* SnSe<sub>2</sub> (space group I4/mcm): r²SCAN+rVV10 formation energy -0.23 eV/atom; vs measured: SnSe2 (P-3m1): formation enthalpy = -121.34 kJ/mol, or -0.41919 eV/atom
* Ga<sub>4</sub>AlBP<sub>6</sub> (space group P3m1): MGGAC CBM effective mass 0.24 mₑ
* Nb<sub>4</sub>MoGa (space group P4/mcc): r2SCAN density 8.370 g/cm3, average distance from each atom to its closest neighbor 2.680 Å, lattice parameter a 6.415 Å, c 5.181 Å, mean bond length between the Nb site and its 15 nearest neighbours 3.122 Å
* Ti3MoRu2 (space group P-3m1): PBEsol volume per atom 14.5 Å3/atom
* MgCdY<sub>6</sub>In<sub>4</sub> (space group P4/mmm): MACE-MPA-0 (machine-learned potential) (remark: without LO-TO splitting) highest-frequency Γ mode without LO–TO splitting 215 cm⁻¹
* Co<sub>2</sub>IrNi<sub>3</sub>Ga<sub>2</sub> (space group P-4m2), +0.75% biaxial strain in the (001) plane: r2SCAN magnetic moment per atom 0.59 Bohr magnetons per atom
* HfFeBC (space group P4/nmm): MS2 (remark: not the ground state) DOS near E<sub>F</sub> (about ±0.2 eV) 0.273 states/eV per atom, spin polarisation near the Fermi level -29.71 %, highest spin moment of any atom 1.495 μB
* Pd2CoNi4 (space group Imm2): PBEsol DOS near E<sub>F</sub> (about ±0.2 eV) 1.347 states/eV per atom, spin polarisation near the Fermi level -77.15 %, highest spin moment of any atom 1.892 μB
* IF5 (space group Cmc21), at 4 GPa: HSE06+D3 calculated direct gap E<sub>g</sub>,dir 6.125 eV
* MgAl<sub>2</sub>P<sub>2</sub> (space group P6<sub>3</sub>/mmc): PET-OMAD-S (machine-learned potential) G<sub>Hill</sub> 38.80 GPa, isotropic Young's modulus in the Voigt–Reuss–Hill (VRH) scheme 98.45 GPa, C<sub>11</sub> 136.4 GPa, C<sub>12</sub> 39.66 GPa, C<sub>13</sub> 38.29 GPa, C<sub>33</sub> 133.5 GPa
* Sr2PbB3P3O15 (space group C2), +3% uniaxial strain along [100]: HSE06 calculated direct gap E<sub>g</sub>,dir 6.806 eV
* K<sub>4</sub>Cd<sub>4</sub>As<sub>2</sub>BiSb (space group I4mm), -2.4% biaxial strain in the (110) plane: r2SCAN E<sub>strain</sub> 6.934 meV/atom, mean in-plane stress σ<sub>∥</sub> (positive = tensile) -1.612 GPa
* Rb<sub>2</sub>Ag<sub>2</sub>HfS<sub>4</sub> (space group C222): HSE06 CBM effective mass 0.37 mₑ
* TaV<sub>3</sub>Co<sub>4</sub>Ge<sub>4</sub> (space group Cm): r2SCAN formation energy -0.27 eV/atom
* FeCo<sub>2</sub>Si (space group P4/mmm): PBEsol lowest optical phonon frequency at Γ (imaginary shown as negative) 154.7 cm⁻¹
* CuAg<sub>3</sub>Cd<sub>2</sub>Ge<sub>2</sub>S<sub>2</sub>Te<sub>6</sub> (space group P1): PET-MAD-S 1.6 (machine-learned potential) volume per atom 28.7 Å3/atom
* Hf3PtS6Se2 (space group C2/m): r²SCAN+rVV10 hole effective mass (harmonic mean over directions) 0.318 mₑ
* CoNiCl<sub>6</sub> (space group R-3m): r²SCAN+rVV10 (remark: doubtful: it includes the strain energy of another functional's geometry) energy relative to the ordered P-31m structure -0.394 meV/atom
* Ni<sub>3</sub>Ag<sub>6</sub>In<sub>2</sub> (space group C2/m): r2SCAN Debye temperature from elastic wave velocities 231.7 K
* BaCr2O5 (space group Pmmn): PBEsol lowest optical phonon frequency at Γ (imaginary shown as negative) 51.41 cm⁻¹
* Mg<sub>3</sub>BN<sub>3</sub> (space group P4/mmm), -2% biaxial strain in the (001) plane: PBEsol threshold energy for strong absorption (10 per micrometer) 3.323 eV, reflectivity at 589 nm 15.84 %, refractive index n (λ = 589 nm) 2.316, extinction coefficient at 589 nm 0.107, refractive index n (λ = 193 nm) 2.609, extinction coefficient at 193 nm 0.925
* B19 TiPd (space group Pmma), +1% uniaxial strain along [001]: HSE06 volume per atom 15.4 Å3/atom; vs measured: unstrained TiPd (Pm-3m): volume = 16.08 Å³/atom (diffraction)
* Ti<sub>2</sub>PtSiGe (space group I4/m): r2SCAN DOS near E<sub>F</sub> (about ±0.4 eV) 0.607 states/eV per atom, energy relative to the ordered Pmc21 structure 9.506 meV/atom
* Ni<sub>2</sub>AuZn (space group P4/mmm): LDA volume per atom 12.2 Å3/atom